Simulation summary

According to DFT-HSE06, the (010) surface plane of Nb$_2$TiC$_3$ (C2/m, No. 12) (14.0 Å thick film) has a calculated bandgap energy of 0.00 eV.
At the DFT-PBEsol level, a film with its surfaces parallel to the (110) planes of Mg$_2$YAg (~7 Å thick, outermost Mg replaced by Hg) shows a calculated bandgap energy of 0.00 eV.
According to DFT-HSE06, Pt$_5$Ni (P$\bar{6}$2m, No. 189) has a calculated bandgap energy of 0.00 eV.
According to DFT-HSE06, the (10$\bar{1}$0) surface plane of CaAgBi (P6$_3$mc, No. 186) (8.3 Å thick film) has a calculated bandgap energy of 0.42 eV.
According to HSEsol, a 2D slab of NbW$_2$S$_4$Te$_2$ (Cm, No. 8) (2 layers thick) has a calculated bandgap energy of 0.00 eV.
At the DFT-HSE06 level, Na2CdCl4 (Cmmm) shows a calculated bandgap energy of 5.21 eV.
According to HSE12s, the (010) surface plane of anticotunnite Li$_2$O (4.6 Å thick film) has a calculated bandgap energy of 3.79 eV. Experimentally, bulk Li2O (Fm-3m) has a band gap of 8.0 eV.
At the HISS level, Zr$_4$CoIrPt$_2$Cu$_4$Al$_4$ (I$\bar{4}$2m, No. 121) shows a calculated bandgap energy of 0.00 eV.
According to HSE12s, the (10$\bar{1}$0) surface plane of MoPd$_2$Au$_2$ (P$\bar{3}$m1, No. 164) (7.2 Å thick film) has a calculated bandgap energy of 0.00 eV.
According to DFT-HSE06, the (110) surface plane of V$_5$Sb$_4$ (I4/m, No. 87) (6.9 Å thick film) has a calculated bandgap energy of 0.00 eV.
At the HISS level, the (110) surface of CoPtNi3 (I4mm) (7.3 Å film) shows a calculated bandgap energy of 0.00 eV.
At the DFT-HSE06 level, hexagonal CsVCl3 (P63/mmc) (remark: not the ground state) shows a calculated bandgap energy of 3.26 eV.
According to DFT-r2SCAN, Ni$_3$Ag$_5$Au$_4$In$_4$ (P$\bar{4}$3m, No. 215) has a calculated bandgap energy of 0.00 eV.
At the DFT-HSE06 level, RuIn$_2$ (P4/mmm, No. 123) shows a calculated bandgap energy of 0.00 eV.
At the DFT-HSE06 level, the (100) surface plane of ordered In$_{0.2}$Al$_{0.8}$P (I$\bar{4}$, No. 82) (4.4 Å thick film) shows a calculated bandgap energy of 1.51 eV.
According to DFT (LDA), a 2D slab of PdP$_2$S$_6$ (C2, No. 5) (1-layer-thick film) has a calculated bandgap energy of 0.72 eV.
At the DFT-r2SCAN level, MoSe$_2$ (Pa$\bar{3}$, No. 205) shows a calculated bandgap energy of 0.00 eV. Experiment gives MoSe2 (P63/mmc) a band gap of 1.1 eV (indirect).
At the DFT-r2SCAN level, the (110) surface plane of La$_3$Ag$_2$Zn (P4/mmm, No. 123) (10.6 Å thick film) shows a calculated bandgap energy of 0.00 eV.
According to DFT-r2SCAN, the (10$\bar{1}$1) surface plane of IrPt (R$\bar{3}$m, No. 166) (4.7 Å thick film) has a calculated bandgap energy of 0.00 eV.
According to DFT-HSE06, the (110) surface of Rh2PdZn3 (P4/mmm) (8.4 Å film) has a calculated bandgap energy of 0.00 eV.
According to DFT-PBEsol, a film with its surfaces parallel to the (100) planes of MgY$_2$S$_3$ (thickness ≈ 8 Å, indexed as {110} in the underlying cubic cell, Dy substituted for the outermost Y) has a calculated bandgap energy of 0.00 eV.
According to HSE12s, the (10$\bar{1}$0) surface plane of Ba$_2$NiF$_6$ (P$\bar{3}$m1, No. 164) (9.9 Å thick film) has a calculated bandgap energy of 6.26 eV.
According to rVV10, the (100) surface plane of YSc$_4$N$_5$ (C2/m, No. 12) (18.6 Å thick film) has a calculated bandgap energy of 0.35 eV.
According to DD-RSH-CAM, MgZnPbMnO$_6$ (R3, No. 146) has a calculated bandgap energy of 2.73 eV.